formula & space group & case & method & cell volume per atom [Å^3/atom] & measured \\
\hline
cubic ordered Mg$_{0.5}$Zn$_{0.5}$Rh & Fm$\bar{3}$m & - & WC & 14.0 & - \\
tetragonal SrMgO$_2$ & P4/nmm & - & r2SCAN & 13.7 & - \\
Be2Zn3CdSe4Te2 & P1 & - & r2SCAN+SOC & 23.5 & - \\
monoclinic Ag$_3$AlGa$_2$O$_6$ & C2/m & uniaxially strained by -1% along [001] & r2SCAN & 11.6 & - \\
monoclinic Ca$_4$Sn$_3$As$_5$ & Cm & - & r2SCAN+SOC & 25.1 & - \\
Sc2CuAg & P4/mmm & - & r2SCAN & 18.4 & - \\
L12 Pt$_3$Ag & - & uniaxially strained by +1.6% along [001] & HSEsol & 15.2 & unstrained Pt3Ag (Pm-3m): volume 14.83 Å³/atom (diffraction) \\
tetragonal La$_3$LuAu$_4$O$_4$ & I4mm & - & OFR2 & 19.1 & - \\